Computed values

1. orthorhombic V4Cu3Ni (space group Fmm2): r²SCAN E_form 0.06 eV/atom
2. MoAl5 (space group R-3c), Cu substituting for Mo, 1 in 8: HSE06 substitution energy E_sub 2.63 eV
3. trigonal Mg2BeCd3Te6 (space group P3m1), Te_Be^{×}, 48-atom supercell, elemental reference states: r²SCAN ΔEf 1.50 eV
4. CaV2O5 (space group P21/m): LDA+U maximum local spin moment 0.978 Bohr magnetons
5. orthorhombic silver sulphide (space group Cmcm), Pt_Ag (6-fold site), 1/16 substitution: PBEsol substitution energy E_sub 0.64 eV
6. eta-manganese(II) nitride: r²SCAN+rVV10 electronic density of states near the Fermi level (within about 0.4 eV) 0.328 states/eV per atom, maximum local spin moment 3.475 Bohr magnetons; vs observed: ordered moment = 3.4 μB (for Mn, 11 K, neutron powder diffraction)
7. InAl6N7 (space group Imm2): r²SCAN E_form -1.36 eV/atom
8. monoclinic In3GaAl2P6 (space group Pm), V_P^{×} (site 5 of 6), 24 atoms per supercell: LAK (remark: doubtful) total spin magnetic moment of the cell 1 Bohr magnetons
9. tetragonal MoCoGa (space group I4mm): r²SCAN electronic density of states near the Fermi level (within about 0.4 eV) 0.580 states/eV per atom, spin polarization ratio near the Fermi energy -3.76 %, maximum local spin moment 0.943 Bohr magnetons
10. α-mercuric sulfide, Si_Hg, 1/12 substitution: r²SCAN+rVV10 substitution energy E_sub 1.20 eV
11. BaMgPdAl (space group R3m), (11-20) surface, 11.2 Å film: r²SCAN WF 2.98 eV
12. D019 Ti3In (space group P63/mmc), Ga substituting for In, 1 in 6: HSE12s electronic density of states near the Fermi level (within about 0.4 eV) 0.730 states/eV per atom
13. tetragonal V3S2 (space group I4/mmm): rev-vdW-DF2 electronic density of states near the Fermi level (within about 0.2 eV) 0.700 states/eV per atom
14. SrLa2Sn2 (space group P4/mbm): PBEsol electronic density of states near the Fermi level (within about 0.4 eV) 0.814 states/eV per atom
15. tetragonal SmScSi (space group I4/mmm), (001) surface, 7.8 Å slab: PBEsol WF 2.28 eV
16. trigonal MnNi3Ga2 (space group P-3m1), (11-20) surface, 8.1 Å slab: LDA WF 4.84 eV
17. trigonal In4Ga2AsSb5 (space group P3m1), Hg_In (site 2 of 4), 1/12 substitution: LDA (remark: doubtful) total spin magnetic moment of the cell 0.000 Bohr magnetons, maximum local spin moment 0.000 Bohr magnetons
18. CrAl7 (space group Fm-3m), neutral N interstitial, 32-atom cell: PBEsol+SOC (remark: doubtful) total spin magnetic moment of the cell 10.94 Bohr magnetons
19. triclinic Mg2Pt3Pd8 (space group P-1): r²SCAN V/N 15.1 Å³/atom
20. hexagonal Y2Ir6AlB3 (space group P-6m2): PBEsol V/N 14.2 Å³/atom
21. orthorhombic bismuth(III) phosphate (space group Cmcm), (100) surface, 10.5 Å slab: PBEsol EA 4.20 eV
22. orthorhombic SnSi3C2Ge2 (space group Fmm2): PBEsol electronic density of states near the Fermi level (within about 0.2 eV) 0.259 states/eV per atom
23. monoclinic SrScAgTe3 (space group P2_1/m): r²SCAN E_form -1.32 eV/atom
24. Ag2Zn7 (space group P-31m), neutral H interstitial, 27-atom cell, Zn-rich: BEEF-vdW (remark: doubtful: it includes the strain energy of another functional's geometry) ΔEf 1.37 eV